Within HSE06, zavaritskite (BiOF) (P4/nmm) is found to have a calculated lowest direct bandgap of 4.46 eV. Measurements on it find a band gap of 3.64 eV (optical gap).
Within HSE06, AuLuNa₂Cl₆ (P2₁/c) is found to have a calculated lowest direct bandgap of 5.12 eV.
Bi₃HgMg₃Cs (Pmm2) was studied in r2SCAN+rVV10, where its calculated lowest direct bandgap equals 0.37 eV.
MoScF₆ (Fm3̄m) was studied in r2SCAN, where its calculated lowest direct bandgap equals 2.60 eV.
Within HSE06, MgTi2SnO6 (R-3) is found to have a calculated lowest direct bandgap of 3.62 eV.
GaScCs₂Br₆ (Fm3̄m) was studied in HSE06, where its calculated lowest direct bandgap equals 3.34 eV.
Within r2SCAN, OsO₂ (Pnma) is found to have a calculated lowest direct bandgap of 0.27 eV.
Within r2SCAN+U, VOF (Cm) is found to have a calculated lowest direct bandgap of 0.78 eV.